At the r²SCAN+rVV10 level, tetragonal CsTaOF4 (space group P4/m, #83) shows a magnetic moment of 0.00 μ_B/atom. At the r²SCAN+U level, triclinic Ni2Mn3O8 (space group P-1, #2) shows a crystallographic density Dx of 5.42 g/cm³ and a formation energy with respect to competing phases of 27 meV per atom. According to DFT-PBEsol, orthorhombic LiCuFe2Te2Se2 (space group P2221, #17) has an atomic volume of 23.1 Å^3/atom. According to DFT-r2SCAN, Ti2Ru4GaAs (space group P4/mmm) has a crystallographic density Dx of 9.70 g/cm³, a cohesive energy Ec of 5.75 eV/atom and a density of states at the Fermi level of 0.01 per eV per atom. According to r²SCAN+D4, orthorhombic GaI3 (space group I222, #23) has an atomic volume of 42.1 Å^3/atom. Measurements on GaI3 (P21/c) find a volume of 41.08 Å³/atom (diffraction). At the DFT-r2SCAN level, monoclinic Pr2MgReO6 (space group P21/c, #14) (remark: 4f moments left out) shows a highest magnetic moment on any atom of 1.41 μ_B, a μ_0M_s of 0.00 T and an energy advantage of parallel spin alignment over the best alternative arrangement of -13.4 meV per magnetic atom. According to DFT-r2SCAN, tetragonal WNi6Al (space group P4/mmm, #123) has a bulk modulus K of 231 GPa. According to a study of an altermagnet's splitting in HSE06 (with r²SCAN's k-mesh correction), CuMn2Ge2O6(OH)4 (space group P21/c) (remark: from a coarse k-mesh) has an average altermagnetic spin splitting (HSE06) of 0.085 eV.